Calculated properties

crystal & space group & system & theory & remark & result & observed \\
\hline
R-3m RbLuS$_2$(10-14)/I4/mmm Ba$_4$As$_2$O(101) interface & - & - & r2SCAN+rVV10 & - & work of separation 0.892 J/m²; shortest distance across 2.09 Å; interface dipole 1.57 eV & - \\
Fm-3m Ag(100) on P21/c As2S3(010) & - & - & r2SCAN+rVV10 & this method failed a lab check: work of separation & work of separation 0.720 J/m² & - \\
I4/mmm In(110)/Fd-3m LaNi$_2$(100) interface, lattice match 3 & - & - & r2SCAN+rVV10 & - & shortest distance across 2.55 Å; contact potential 1.12 eV & - \\
Pm-3m SmRh(100) on I4/mmm CaO2(001) & - & - & r2SCAN+rVV10 & - & shortest distance across 2.13 Å; interface dipole 0.210 eV & - \\
La$_2$(CN$_2$)$_3$ & C2/c, #15 & - & r2SCAN meta-GGA & - & net magnetic moment 0.0 μB/atom & - \\
LaTc on amorphous SiO2 & - & - & r2SCAN meta-GGA & a learned potential made the glass & effective work function 3.02 eV; work function of the parted electrode 2.67 eV; unrelaxed work of separation 2.15 J/m² & - \\
Fm-3m HgF$_2$(111)/F-43m GaAs(111)B interface, lattice match 2 & - & - & r2SCAN+rVV10 & - & work of separation 1.97 J/m²; shortest distance across 1.87 Å; interface dipole 1.31 eV & - \\
Sr2ZnMoO6 & I4/m & - & HSE06 hybrid DFT & - & computed band gap 3.6 eV & band gap 2.7 eV (powder, diffuse reflectance) \\
Yb contact to CdTe(110) & - & - & r2SCAN with HSE06 band edges & this method failed a lab check: a barrier's change between two contacts on one III–V crystal; this method failed a lab check: a barrier's change between two nitrides or other such compounds on Si or Ge & electron barrier -0.214 eV; hole barrier 1.46 eV & - \\
Rh(111) on LiGaO$_2$(010) (β-NaFeO2 structure) & - & - & r2SCAN+rVV10 & this method failed a lab check: a work of adhesion's change between two substrates & work of separation 1.59 J/m²; work of adhesion (at most twice the metal's surface energy) 1.59 J/m²; contact angle 114 degrees & - \\
F-43m CuCl(100) covered by Fm-3m Cs$_2$PbCl$_6$(100), lattice match 2 & - & - & r2SCAN+rVV10 with HSE06 band edges & - & valence offset (film less substrate) -1.23 eV; conduction offset (film less substrate) -1.17 eV & - \\
Pm-3m ScPt(110)/P-3m1 Tm$_2$O$_2$S(0001) interface & - & - & r2SCAN+rVV10 & this method failed a lab check: work of separation & work of separation 1.60 J/m² & - \\
Immm Na$_2$PtO$_2$(001) covered by R3m InSe(0001) & - & - & r2SCAN+rVV10 with HSE06 band edges & - & valence offset (film less substrate) -0.736 eV; conduction offset (film less substrate) -2.80 eV & - \\
W(110) on ScPO$_4$(100) (zircon structure) & - & - & r2SCAN+rVV10 & this method failed a lab check: a work of adhesion's change between two substrates & work of separation 1.07 J/m²; work of adhesion (at most twice the metal's surface energy) 1.07 J/m²; contact angle 137 degrees & - \\
SbI3 on MoTe2 & - & - & r2SCAN+rVV10 with HSE06 band edges & - & electron barrier from the lower sheet into the upper -0.307 eV & - \\
Pm-3m MgAu(100) on Fm-3m Au(100) & - & - & r2SCAN+rVV10 & - & work of separation 2.59 J/m²; shortest distance across 2.62 Å; contact potential -1.74 eV & - \\
R-3m PtCoO2(01-12) on Pbca ZnSb(010) & - & - & r2SCAN+rVV10 & - & shortest distance across 1.98 Å; interface dipole 0.580 eV & - \\
NiAs contact to AlSb(001) & - & - & r2SCAN meta-GGA & - & interface energy 0.672 J/m² & - \\
Fm-3m Al(111)/R-3m RbSmO$_2$(10-14) interface, lattice match 4 & - & - & r2SCAN+rVV10 & this method failed a lab check: work of separation & work of separation 0.921 J/m² & - \\
Fm-3m RbBr(110) covered by P-4m2 InGaAs$_2$(112) [zincblende (110)] & - & - & r2SCAN+rVV10 with HSE06 band edges & - & valence offset (film less substrate) 2.55 eV; conduction offset (film less substrate) -2.25 eV & - \\
SrZrO3/PbHfO3 on CaZrO3(001) & - & - & a dielectric-dependent hybrid+SOC & - & hole barrier from the first layer into the second -1.25 eV; computed first layer's gap 5.87 eV; computed second layer's gap 3.08 eV & - \\
P63/mmc Ti2AlN(0001) on Pm-3m RbCaF3(110) & - & - & r2SCAN+rVV10 & this method failed a lab check: work of separation & work of separation 1.41 J/m² & - \\
CuGe$_2$As$_3$ & Cc, #9 & (010) slab & r2SCAN+rVV10 & - & work function 4.8 eV & - \\
Cmcm Hf3AlN(001) on Cmcm Ta3N5(001) & - & - & r2SCAN+rVV10 & - & shortest distance across 2.09 Å; interface dipole 0.522 eV & - \\
Fm-3m Al(111)/Pnma AlO$_2$H(100) interface, lattice match 2 & - & - & r2SCAN+rVV10 & - & shortest distance across 2.03 Å; interface dipole 0.808 eV & - \\
P-42$_1$c Pd$_4$Se(110)/Fm-3m TiC(100) interface & - & - & r2SCAN+rVV10 & - & work of separation 2.98 J/m²; shortest distance across 2.00 Å; contact potential 0.207 eV & - \\
Y$_2$Zn$_2$Te (yttrium zinc telluride) & R-3m, #166 & - & r2SCAN meta-GGA & - & density 5.98 g/cm³; energy above competing phases 5 meV/atom; cohesive energy 3.59 eV/atom; states at Fermi level 0.77 per eV per atom & - \\
Fm-3m Au(110)/R-3m KLaTe$_2$(0001) interface, lattice match 3 & - & - & r2SCAN+rVV10 with HSE06 band edges & this method failed a lab check: a barrier's change between two metals on one substrate & electron barrier 2.03 eV; hole barrier -0.0666 eV & - \\
Im-3m Cr(100)/R3m InSe(0001) interface & - & - & r2SCAN+rVV10 & this method failed a lab check: work of separation & work of separation 1.36 J/m² & - \\
PtTeSe/Mo$_x$W$_{1-x}$S$_2$ (x = 0.25) bilayer & - & - & r2SCAN+rVV10 with HSE06 band edges & - & electron barrier from the lower sheet into the upper -0.585 eV & - \\
Pnnm FeSe$_2$(001)/P6$_3$/mmc WSe$_2$(0001) interface & - & - & r2SCAN+rVV10 & - & work of separation 0.329 J/m²; shortest distance across 3.39 Å; interface dipole 0.110 eV & - \\
P6/mmm YSi2(11-20) on R3m Sb2TeSe2(0001) & - & - & r2SCAN+rVV10 & - & shortest distance across 3.19 Å; interface dipole -0.214 eV & - \\